At the rMS-RPBEl level, Si4GeC3 [P-43m] shows a density of states within about 0.2 eV of the Fermi level of 0.139 states/eV per atom.
At the MS-B86bl level, Al6 Ti2 Y1 [P6/mmm] shows a density of states within about 0.2 eV of the Fermi level of 0.516 states/eV per atom.
According to WC, A15 niobium-tin (uniaxial strain ε = -0.8% along [001]) has a density of states within about 0.2 eV of the Fermi level of 1.403 states/eV per atom.
According to sX-LDA, Cu3Au-type Pt3Sn has a density of states within about 0.2 eV of the Fermi level of 0.148 states/eV per atom.
According to HISS, ordered In0.5Al1.5NAs [P3m1] (cell parameters taken from GaAl3N2As2) has a density of states within about 0.2 eV of the Fermi level of 0.027 states/eV per atom.
According to optB88-vdW, C1 Ga2 N1 Ti4 [P-3m1] (remark: doubtful: the average over energy may be far from the value at the Fermi level itself, and can even change the other way) has a density of states within about 0.2 eV of the Fermi level of 0.429 states/eV per atom.
At the LDA+SOC level, Co3 Mn1 [Pm-3m] shows a density of states within about 0.2 eV of the Fermi level of 2.279 states/eV per atom, a largest spin moment on one atom of 1.915 μB and a largest orbital moment on one atom, in size of 0.038 μB. Measurements on Co0.75Mn0.25 (alloy, Fm-3m) find an ordered moment of 0.6 μB (for Co, average moment).
At the GGA-PBEsol level, Co1 Ga2 [P4/mmm] (biaxially strained by +1% in the (110) plane) shows a density of states within about 0.2 eV of the Fermi level of 0.547 states/eV per atom, a mean Fermi velocity of 5.293 10⁵ m/s, a Drude plasma energy (mean over directions) of 5.839 eV, a resistivity times mean free path, ρλ (mean over directions) of 9.123 10⁻¹⁶ Ω m², an energy relative to the unstrained cell of 2.155 meV/atom and a mean in-plane stress, positive in tension of 2.326 GPa.
At the r²SCAN level, Zr3S4Te2 [P-3m1] shows a density of states within about 0.2 eV of the Fermi level of 0.205 states/eV per atom.
According to HSE06, Co3 Si1 [Pm-3m] has a density of states within about 0.2 eV of the Fermi level of 0.274 states/eV per atom, a spin polarisation near the Fermi level of -5.82 % and a largest spin moment on one atom of 1.776 μB.
At the optB86b-vdW level, Ge1 La1 Ta1 [P4/nmm] shows a density of states within about 0.2 eV of the Fermi level of 0.730 states/eV per atom.
According to WC, Ba1 Pd1 Si2 Sn1 [I4mm] (cell parameters taken from BaPdGeSi2) has a density of states within about 0.2 eV of the Fermi level of 0.324 states/eV per atom.